DFT results

orthorhombic CdMg2O4Pb [No. 25]
functional: rev-vdW-DF2
calculated minimum direct energy gap: 1.575 eV

trigonal Cl4Sb4Se3Te [No. 156], -2.4% biaxial strain in the (0001) plane, other dimensions held
functional: HSE06+D3
calculated minimum direct energy gap: 1.627 eV
E_strained − E_unstrained: 6.402 meV atom⁻¹
mean biaxial stress (tension positive): -1.445 GPa

rhombohedral AsBiTe3 [No. 160]
functional: LDA (VWN)
calculated minimum direct energy gap: 0.289 eV

orthorhombic Al2LaLuO6 [No. 44]
functional: PBE0@PBE
calculated minimum direct energy gap: 7.108 eV

tetragonal CsCu2P [No. 141], at 2 GPa
functional: HSE
calculated minimum direct energy gap: 1.832 eV

trigonal LaSiTe3 [No. 162]
functional: GGA-PBEsol
calculated minimum direct energy gap: 0.996 eV

orthorhombic O2Te [No. 43]
functional: revM06
calculated minimum direct energy gap: 7.106 eV
experimental value: O2Te (alpha-O2Te (paratellurite), P41212): smallest direct gap 3.79 eV (powder, diffuse reflectance spectroscopy)

tetragonal HfO6Sc2Sr [No. 123]
functional: evGW0@r2SCAN
calculated minimum direct energy gap: 2.941 eV

thortveitite-type As2Mg2O7 [No. 12], +2% uniaxial strain along [010], other dimensions held
functional: GGA-PBEsol
calculated minimum direct energy gap: 3.070 eV

triclinic C16H14IN3S2 [No. 1]
functional: HSE06+D3(BJ)
calculated minimum direct energy gap: 3.796 eV

monoclinic Ga4SSeTe2 [No. 6], -1% uniaxial strain along [010]
functional: Hartree-Fock
calculated minimum direct energy gap: 6.832 eV

C2H6O2S [Cmcm]
functional: HSE06+D3
calculated minimum direct energy gap: 8.067 eV
hole effective mass (harmonic mean over directions): 2.091 m_0